Calculated properties

r2SCAN+U and HSE06 run on MgFe2PdO6 (R3) finished: static dielectric constant = 16.0
r²SCAN run on Cu₂GaAlS₄ (I4̄2m, tetragonal) finished: static dielectric constant = 8.8
r²SCAN run on X2 phase Y₂SiO₅ finished: static dielectric constant = 11.0; vs experiment: static permittivity = 10.39 (monoclinic, single crystal, along b, 296 K, multi-mode whispering gallery microwave resonator)
r2SCAN and r2SCAN+rVV10 run on Bi₄SnTe₇ (P3̄m1, trigonal) finished: static dielectric constant = 105.0
r²SCAN run on Sr₂VN₃ (C2/c, monoclinic) finished: static dielectric constant = 18.2
r²SCAN run on Na₄MgGe₂Se₆ (C2, monoclinic) finished: static dielectric constant = 10.7
r2SCAN+U and HSE06 run on NiScTeO₆ (P4₂nm, tetragonal) finished: static dielectric constant = 13.2
r2SCAN and r2SCAN+rVV10 run on BaSrMgSbAs (Cmc2₁, orthorhombic) finished: static dielectric constant = 14.7
r²SCAN run on Li₂GeF₆ (P321, trigonal) finished: static dielectric constant = 6.3
r2SCAN and r2SCAN+rVV10 run on As₂S₅ (C2/c, monoclinic) finished: static dielectric constant = 9.3
PBEsol+U run on RbEuO₂ (R3̄m, rhombohedral) finished: static dielectric constant = 16.6
r2SCAN and r2SCAN+rVV10 run on AgCdAlTe₃ (Cm, monoclinic) finished: static dielectric constant = 10.1
r²SCAN run on low-temperature monoclinic BiPO₄ finished: static dielectric constant = 47.2
r2SCAN and r2SCAN+rVV10 run on Cs₅SiP₃ (Pnma, orthorhombic) finished: static dielectric constant = 11.5
r²SCAN run on BaGaAsO (P6₃mc, hexagonal) finished: static dielectric constant = 13.6
r²SCAN run on Ca₄Ta₂O₉ (P3̄c1, trigonal) finished: static dielectric constant = 12.5; vs experiment: Ca4Ta2O9 (phase not stated): static permittivity = 22 (ceramic, microwave frequency)
r²SCAN run on Sr₂BiAuO₆ (C2/m, monoclinic) finished: static dielectric constant = 15.3
r2SCAN and r2SCAN+rVV10 run on cubic perovskite CsCdBr3 (Pm-3m) finished: static dielectric constant = 11.7
r2SCAN and r2SCAN+rVV10 run on tellurite (TeO₂) finished: static dielectric constant = 13.4; vs experiment: TeO2 (P41212): static permittivity = 23.4 (single crystal, 298 K)
r²SCAN run on SrCuSbOSe₂ (P2₁/m, monoclinic) finished: static dielectric constant = 43.5
r2SCAN+U and HSE06 run on AgNiIrF₆ (P3̄1c, trigonal) finished: static dielectric constant = 4.8
r²SCAN run on CuPN2 (I-42d) finished: static dielectric constant = 10.3
PBEsol+U run on Ca₂InIrO₆ (P2₁/c, monoclinic) finished: static dielectric constant = 20.9
r2SCAN+rVV10 and HSE06 run on CoC₆O₂N₆H₈ (C2/m, monoclinic) (remark: has imaginary modes) finished: static dielectric constant = 3.9
r²SCAN run on AgBO₂ (C2/m, monoclinic) finished: static dielectric constant = 6.8
r2SCAN+U and HSE06 run on Zn₃MnFe₈O₁₆ (P4̄m2, tetragonal) finished: static dielectric constant = 15.5
r2SCAN and HSE06 run on marcasite NaO₂ finished: static dielectric constant = 4.2
r2SCAN+U and HSE06 run on AgMgCrF₆ (P3̄1c, trigonal) finished: static dielectric constant = 5.2
r²SCAN run on Ca₅(BO₃)₃F (Cm, monoclinic) finished: static dielectric constant = 10.4
r²SCAN run on SrAgP (P6₃/mmc, hexagonal) finished: static dielectric constant = 21.4
r2SCAN and r2SCAN+rVV10 run on Ca₃AsBr₃ (Pm3̄m, cubic) finished: static dielectric constant = 9.6
r2SCAN and PBEsol+U run on In₃CrS₆ (R3, rhombohedral) finished: static dielectric constant = 19.6